Simulation summary

r²SCAN predicts that ordered PtSi₀.₅Ge₁.₅ in P3m1, trigonal has a calculated energy band gap of 0.0 eV. optB88-vdW gives TiS2 in C2/m a calculated energy band gap of 0.0 eV. Experiment gives TiS2 (CdI2 type, P-3m1) a band gap of 0.3 eV (single crystal). PBEsol predicts that Sc₂Y in R-3m, rhombohedral has a calculated energy band gap of 0.0 eV. HSE06 gives Bi₂NiPd₈Pt in C2/m, monoclinic (at 3 GPa) a calculated energy band gap of 0.0 eV. HSE06 gives AgAu₂LaZn₂ in P-3m1, trigonal a calculated energy band gap of 0.0 eV. PBEsol gives Ga4AlSb5 in I-4 a calculated energy band gap of 0.3 eV. Experimentally, Al0.2Ga0.8Sb (alloy, F-43m) has a band gap of 0.94 eV (300 K, cast ingot, p-type 8.6e17 to 2.8e18 cm-3, optical). HISS predicts that CaIrN in P4₂/mmc, tetragonal (remark: doubtful: it relaxed to a cell whose proportions differ from the given one's by over 8%) has a calculated energy band gap of 0.0 eV. AM05 gives ordered BeS₀.₅Se₀.₅ in P-4m2, tetragonal a calculated energy band gap of 2.4 eV. HSE06 gives C₃Ta₂TiV₃ in P3m1, trigonal a calculated energy band gap of 0.0 eV. DD-r2SCANH gives ZnS in P3m1 a calculated energy band gap of 3.9 eV. In experiments on ZnS (cubic, F-43m), the band gap is 3.68 eV (298 K). MGGAC predicts that InN₄Sc₂Y in P4mm, tetragonal has a calculated energy band gap of 1.0 eV. HSE06 predicts that Cd2Zn5Te7 in R3m has a calculated energy band gap of 1.8 eV. BEEF-vdW gives CuGaHg₂S₃Te in P1, triclinic (remark: doubtful: the gap is so narrow that the bands may be crossed or inverted) a calculated energy band gap of 0.1 eV. HSE06+D3(BJ) predicts that S₃Se₃SnW₂ in Cm, monoclinic has a calculated energy band gap of 0.9 eV. r²SCAN gives CdTe₄V₂ in C2/m, monoclinic a calculated energy band gap of 0.0 eV. LDA gives Mg2SeTe in I-42d a calculated energy band gap of 2.3 eV. r²SCAN predicts that Ag₃PdSc₄ in P4/mmm, tetragonal has a calculated energy band gap of 0.0 eV. HSEsol gives B2 CoZr (remark: not the ground state) a calculated energy band gap of 0.0 eV. PBEsol+DMFT predicts that C15 Ni₂Sc has a calculated energy band gap of 0.0 eV. HISS predicts that VSeBr in P21/m has a calculated energy band gap of 1.3 eV. HSE06 predicts that LuCuO2 in R-3m has a calculated energy band gap of 3.9 eV. DD-RSH-CAM predicts that ε-InSe in P-6m2 (+1.12% shear strain between [1-100] and [0001]) has a calculated energy band gap of 1.5 eV. When unstrained InSe (P-6m2) is measured, the band gap is 1.31 eV (4 K, near-band-edge photoluminescence peak). HISS+SOC gives platinum monoboride (PtB) in I4/mmm, tetragonal a calculated energy band gap of 0.0 eV. HSE12s gives C₄Si₃W in Amm2, orthorhombic a calculated energy band gap of 0.0 eV. RS-DDH gives La3CuSnSe7 in P63 (-4.5% uniaxial strain along [11-20]) a calculated energy band gap of 2.0 eV. r²SCAN predicts that ordered MgS₀.₅Se₀.₅ in I-42d, tetragonal (-2% biaxial strain in the (001) plane) has a calculated energy band gap of 3.7 eV. HSEsol predicts that ordered Cs₀.₅K₀.₅S in Imm2, orthorhombic (on the lattice of CsRbS2) has a calculated energy band gap of 2.8 eV. HSE06 predicts that Eu4SSe2Te in Cmmm (remark: doubtful) has a calculated energy band gap of 0.9 eV. evGW0@PBEsol gives BeCN2 in I-42d a calculated energy band gap of 7.0 eV. HSE03 gives Sc3AlN4 in Cmmm a calculated energy band gap of 1.1 eV. HISS gives AlCuPtRu in P4₂/mmc, tetragonal a calculated energy band gap of 0.0 eV. HSE12+SOC predicts that ordered Ti₀.₇₅Zr₀.₂₅C in P-6m2, hexagonal (on the lattice of Hf3ZrC4) has a calculated energy band gap of 0.0 eV.